LDA run on lacunar spinel Mo₄GaS₈ [No. 216] finished: spin moment of Mo = 0.13 μB
r2SCAN+D4 run on orthorhombic GeS₂ [No. 43] finished: volume = 25.6 Å³ per atom; vs measured: volume 24.82 Å³/atom (diffraction)
PBE+D3 run on BiAgCs₂Br₆ [No. 225] finished: calculated least direct gap = 2.30 eV; vs measured: BiAgCs2Br6 (Fm-3m): smallest direct gap 2.5 eV (film, optical absorption)
vdW-DF-cx run on TiS₃ [No. 11] finished: volume = 18.0 Å³ per atom; vs measured: volume 18.12 Å³/atom (293 K, diffraction)
B3LYP run on orthorhombic Ta₃N₅ finished: calculated band gap = 2.64 eV
revTPSS run on γ′-Fe₄N [No. 221] finished: volume = 10.6 Å³ per atom; vs measured: Fe4N (P-43m): volume 10.89 Å³/atom (diffraction)
rVV10 run on Hg₃Tl₂Se₄ [No. 15] finished: lattice constant a = 12.302 Å, lattice constant b = 7.125 Å, lattice constant c = 13.606 Å, cell angle β = 116.99 degrees
r2SCAN+rVV10 run on Mn2Al3Si3O11(OH)3 [P21/m] finished: volume = 9.0 Å³ per atom; vs measured: volume 9.33 Å³/atom (diffraction)
an optimally tuned hybrid with spin-orbit coupling run on B1 SrO, r2SCAN-optimized structure finished: calculated band gap = 5.73 eV; vs measured: band gap 5.7 eV
HSEsol run on Fe₂Ca₃Si₃O₁₂ [No. 230] finished: spin moment of Fe = 4.08 μB
revTPSS run on dolomite CaMgC₂O₆ [No. 148] finished: volume = 10.8 Å³ per atom; vs measured: volume 10.67 Å³/atom (diffraction)
PBE+D3 run on Yb₃K₆P₅S₂₀ [No. 15] finished: volume = 27.4 Å³ per atom
PBE+D3 run on rock-salt LiCl (remark: of the electrons alone, at long wavelengths) finished: refractive index = 1.74, birefringence = 0.000; vs measured: refractive index 1.662 (at 589.3 nm, immersion method)
r2SCAN+rVV10 run on Zr₅Ge₃ [No. 193] finished: magnetic moment = 0.00 μB per atom
PBE0 run on cubic CoSe2 [Pa-3] finished: calculated band gap = 0.36 eV; vs measured: band gap 0 eV (a metal, no gap)
HSEsol run on ferrosilite (FeSiO₃) [No. 61] finished: calculated least direct gap = 3.07 eV